Computed values

[r²SCAN] thorium nickel carbide (Th4Ni2C5) (P2/m): compression modulus = 152 GPa
[r²SCAN+U+rVV10] hübnerite (manganese tungsten oxide): compression modulus = 145 GPa; vs expt.: bulk modulus = 131 GPa (single crystal, high-pressure single-crystal diffraction of Macavei and Schulz)
[r²SCAN] nickel rhodium phosphide (NiRhP) (P4/nmm): compression modulus = 238 GPa
[r²SCAN+U] nickel(II) tellurite (NiTeO3) (Pnma): compression modulus = 114 GPa